Calculated properties

formula & symmetry & system & method & remark & result & experiment \\
\hline
intermetallic MoMn (010) & Cmmm, orthorhombic & 12.7-Å-thick slab & WC & doubtful & work function 4.30 eV & - \\
Hf1 S1 Si1 (100) & P4/nmm, tetragonal & 8.8-Å-thick slab & WC & - & theoretical E$_{gap}$ 0.00 eV & bulk Hf1 S1 Si1 (PbFCl-type tetragonal, P4/nmm): band gap 0 eV (metallic, no gap) \\
face-centered cubic gold (110) & - & 17.3-Å-thick slab & PW91 & doubtful: it includes the strain energy of another functional's geometry & specific surface energy 0.87 J/m^2 & Au (fcc, Fm-3m): mean surface energy 1.4 J/m² (solid surface tension) \\
SnGeSi2O8 & C2 & - & GGA-PBE & - & bulk modulus K 16 GPa & - \\
BiSbTe3 & - & In substituting for Bi in a sheet, 1 in 4 & GGA-PBE & doubtful & IP 5.13 eV & - \\
B2 MgSc & Pm-3m & - & GGA-PBEsol & - & electronic DOS g(E$_F$) 1.328 states/eV per atom; average Fermi velocity 3.116 10⁵ m/s & - \\
Au4Al5Ga3 & P-43m & - & GGA-PBE & - & lattice parameter a 6.088 Å & - \\
ScBiAl2O6 & R3 & neutral Al vacancy (site 2 of 2), 40-atom cell & DFT-LDA & - & theoretical max. energy gap near E$_F$ 3.173 eV; theoretical E$_{LUMO}$ − E$_{HOMO}$ 0.000 eV & - \\